Computed values

* 3R-CaSi2 (space group R-3m), -1.2% biaxial strain in the (0001) plane: PBE (remark: without LO-TO splitting) highest zone-center phonon 423 cm-1 [lab value: unstrained CaSi2 (layered Zintl phase, R-3m): highest zone-centre phonon 415 cm⁻¹ (powder, Raman spectroscopy)]
* BiSbSe4 (space group P-6m2): PBE+D3(BJ) (remark: doubtful: it includes the strain energy of another functional's geometry) formation energy -0.01 eV/atom
* Co2Ir2NiCu3 (space group P1), +1.6% biaxial strain in the (001) plane, other dimensions held: PBE calculated band gap 0.00 eV
* Cd3Zn4S4Se3 (space group R3m): PBEsol hole mass (harmonic mean over directions) 0.380 m_e
* ordered WS1.25Se0.75 (space group P1): PBE+D3(BJ) density 8.536 g/cm³, mean distance to the nearest neighbour 2.437 Å, lattice constant a 5.547 Å, lattice constant b 6.404 Å, lattice constant c 7.189 Å
* Cd2MgS3 (space group P3m1), +2.4% biaxial strain in the (0001) plane: GLLB-SC hole mass (harmonic mean over directions) 0.499 m_e
* Li2Pd3SSe8 (space group R-3m): PBE volume 21.9 Å³/atom
* Mg2CdZn2O5 (space group R3m): MACE-MPA-0 (machine-learned potential) formation energy -1.93 eV/atom
* fluorite CaF2: rSCAN calculated smallest direct gap 7.961 eV [lab value: smallest direct gap 11.7 eV (fluorite, single crystal, Γ15-Γ1 interband transition, above exciton peak, reflection spectra)]
* VSnS3Se (space group P3m1): r2SCAN magnetic moment 0.17 μB/atom
* HfZr3O8 (space group Pm): MACE-MPA-0+D3(BJ) (machine-learned potential) formation energy -3.62 eV/atom
* YAlO3 (space group R-3c), -1.2% uniaxial strain along [0001]: PBEsol volume 10.0 Å³/atom [lab value: unstrained YAlO3 (P63/mmc): volume 12.34 Å³/atom (diffraction)]